{"compound": "ZnTe", "space_group": "F-43m", "system": "+1% equibiaxial strain in (001)", "method": "bond-order (force field)", "mean atomic volume [Å3/atom]": 27.6, "experiment": "unstrained ZnTe (F-43m): volume 28.08 Å³/atom (diffraction)"}
{"compound": "Sr2TiNbO6", "space_group": "P4/mmm", "system": "+2.4% biaxial strain in the (100) plane", "method": "DFT-r2SCAN", "mean atomic volume [Å3/atom]": 13.0}